Calculated properties

* rutile TiO2 [P42/mnm], -2.4% uniaxial strain along [001]: GGA-PBE (remark: doubtful) m<sub>e</sub>* 0.82 m0; vs lab value: unstrained TiO2 (anatase, I41/amd): electron mass 1 m_e (approximate)
* wurtzite CuCl [P63mc]: PBE+D3(BJ)+U cell volume per atom 19.2 Å³ per atom; vs lab value: volume 21.25 Å³/atom (diffraction)
* CuPt-ordered InGaAs<sub>2</sub>, ε<sub>biax</sub> = -1.5% in the (0001) plane: GGA-PBE (remark: without LO-TO splitting) highest-frequency Γ mode without LO–TO splitting 237 cm⁻¹
* AgCu<sub>6</sub>In<sub>5</sub> [P3m1], 2 GPa: r²SCAN cell parameter a 3.053 Å, lattice parameter c 25.68 Å, density 8.519 g cm⁻³, avg. NN distance r<sub>NN</sub> 2.608 Å, min. Ag–1NN distance 2.657 Å, longest Ag bond length in the first coordination shell 3.053 Å
* GaAlN<sub>2</sub> [P2/m]: PET-OMAD-S (machine-learned potential) relative energy vs. Pm ordering 1.762 meV per atom
* strontium bismuth tantalate [I4/mmm], 4 GPa: r²SCAN cell volume per atom 13.1 Å³ per atom; vs lab value: SrBi2Ta2O9 (I4/mmm) at ambient pressure: volume 13.85 Å³/atom (diffraction)
* SbGa2As3 [P3m1]: r²SCAN cell volume per atom 26.6 Å³ per atom
* titanium monoxide [Fm-3m]: GGA-PBEsol cell volume per atom 9.5 Å³ per atom; vs lab value: volume 9.11 Å³/atom (diffraction)
* In<sub>2</sub>AlP<sub>2</sub>As [P3m1]: HSE calculated lowest direct bandgap 1.422 eV
* Al<sub>2</sub>Cu [P-3m1], ε<sub>biax</sub> = +2% in the (0001) plane: WC average DOS within approximately ±0.2 eV of the Fermi level 0.240 states/eV per atom, mean in-plane stress (negative in compression) 3.240 GPa
* GeSi<sub>2</sub>N<sub>4</sub> [P2<sub>1</sub>/m], 15 GPa: revPBE+D3(BJ) m<sub>e</sub>* 0.49 m0
* Sc<sub>2</sub>GaN<sub>3</sub> [C2/c]: PET-OMAD-S+D3(BJ) (machine-learned potential) relative energy vs. Immm ordering 3.887 meV per atom
* Mn<sub>6</sub>CuZnN<sub>2</sub> [P4/mmm]: LDA formation energy from the elements -0.30 eV/atom
* Zr<sub>3</sub>SiO<sub>8</sub> [P-43m], +1.2% strain applied along the [110] axis: GLLB-SC (remark: doubtful) harmonic average of the effective mass of holes over crystal directions 3.549 m0
* BTiN2Cl [I-4m2]: r²SCAN calculated E<sub>gap</sub> 1.55 eV
* AsNbS<sub>4</sub>, 2D form: HSE (remark: doubtful: this k-mesh is coarse for a metal) work function 5.87 eV